First-principles data

compound	symmetry	system	functional	remark	volume per atom [Å3/atom]	observed
trigonal In$_3$Al$_3$Sb$_2$As$_4$	P3m1, trigonal	-	DFT-HSE06	-	27.8	-
tetragonal NaGaVO$_4$	I$\bar{4}$, tetragonal	-	r2SCAN+D3(BJ)	-	14.7	-
tetragonal niobium tungsten ruthenium silicide NbWRu6Si4	I4/mmm, #139	at p = 6 GPa	DFT-HSE06	-	12.8	-
La2Ni3Ge	P-6m2	+1% biaxial strain in the (0001) plane	DFT-PBEsol	-	19.6	-
trigonal RbAg$_3$TeSe	P3m1, trigonal	-	MACE-MPA-0 (machine-learned potential)	-	35.4	-
rhombohedral Rb$_2$Li$_2$SrP$_2$	R$\bar{3}$m, rhombohedral	-	MACE-MPA-0 (machine-learned potential)	-	32.5	-
Bi2Te3-type indium(III) telluride	-	+4.5% uniaxial strain along [11-20]	rVV10	-	32.6	unstrained In2Te3 (F-43m): volume = 35.18 Å³/atom (diffraction)
monoclinic ordered Ga$_{0.5}$Al$_{0.5}$As$_{0.5}$P$_{0.25}$Sb$_{0.25}$	P2, monoclinic	-	DFT-HSE06	-	23.7	-
orthorhombic CrCu$_5$	Cmmm, orthorhombic	-	DFT-r2SCAN	not the ground state	12.1	-
AgCs2F6Ga	Fm-3m, cubic	-	DFT-r2SCAN	-	17.0	-
hexagonal SrZnSb	P6$_3$/mmc, hexagonal	-	r2SCAN+rVV10	-	27.3	-
LiNbO3-type magnesium titanate	-	-	DFT-PBEsol	-	10.2	MgTiO3 (R-3): volume = 10.26 Å³/atom (diffraction)
Zr3HfCN3	I4mm	-	DFT-HSE06	-	12.1	-
tetragonal ScHfO	P4/nmm, tetragonal	-	r2SCAN+rVV10	-	14.7	-
Pb4Sn2SeTe5	P3m1	-	DFT-PBEsol	-	31.8	-
rhombohedral Li$_2$TaBiO$_6$	R3, rhombohedral	-	r2SCAN+rVV10	-	10.9	-
CsCl-type RhIn	Pm$\bar{3}$m, cubic	+1.6% biaxial strain in the (110) plane	DFT (LDA)	-	16.1	unstrained RhIn (Pm-3m): volume = 16.32 Å³/atom (diffraction)
trigonal Si$_5$C	P3m1, trigonal	at 2 GPa	DFT (LDA)	-	16.1	-
hexagonal SrPdSb	P$\bar{6}$m2, hexagonal	+3% uniaxial strain along [1-100]	r2SCAN-L	-	27.5	-
cubic Ni$_2$AgZn	Fm$\bar{3}$m, cubic	at 16 GPa	DFT-r2SCAN	-	11.7	-
MgSnTe2	R-3m	-	DFT (LDA)	-	28.4	-
monoclinic Ag$_4$AuSn	C2, monoclinic	-2.4% uniaxial strain along [001]	DFT (LDA)	-	17.2	-
1T-palladium ditelluride	-	-0.75% uniaxial strain along [0001]	PET-OMat-S (machine-learned potential)	-	25.3	unstrained PdTe2 (P-3m1): volume = 23.90 Å³/atom (113 K, diffraction)
Mg2PbGeN4	Pmn21	-	DFT-PBEsol	-	13.3	-